Simulation summary

Crystal & Symmetry & System & Functional & Remark & Volume [Å³/atom] & experiment \\
\hline
indium(II) selenide & P-1, no. 2 & - & PET-OMAD-S+D3(BJ) (machine-learned potential) & doubtful: it relaxed to a cell whose proportions differ from the given one's by over 8% & 24 & - \\
WTa2Pt & P4/mmm & - & PET-OMAD-S (machine-learned potential) & - & 16 & - \\
PdPt$_3$ & Cmmm, no. 65 & - & DFT-PBEsol & - & 15 & - \\
MgCa$_2$PAs & Cmc2$_1$, no. 36 & - & DFT-PBEsol & - & 24 & - \\
zirconium(IV) selenide & R-3m, no. 166 & - & HSE06+D3(BJ) & - & 24 & - \\
hawleyite (cadmium(II) sulfide) & - & -1% uniaxial strain along [001] & vdW-DF-cx & - & 25 & unstrained CdS (F-43m): volume = 24.81 Å³/atom (diffraction) \\
Ca$_2$Ge$_4$AsP$_3$ & Pm, no. 6 & - & rev-vdW-DF2 & - & 22 & - \\
SnCdMgSe$_2$S & Cm, no. 8 & - & r2SCAN+D3(BJ)-ATM & - & 22 & - \\
SnPbGe3Si3 & Pm & - & PET-OMAD-S (machine-learned potential) & - & 25 & - \\
NaHCl2 & Pnnm & - & SevenNet-l3i5 (machine-learned potential) & - & 21 & - \\
Hf$_3$STe$_4$Se & P1, no. 1 & - & r2SCAN+D3(BJ) & - & 29 & - \\
TbY2Si6 & R-3m, rhombohedral & - & PET-OMat-S (machine-learned potential) & not the ground state & 19 & - \\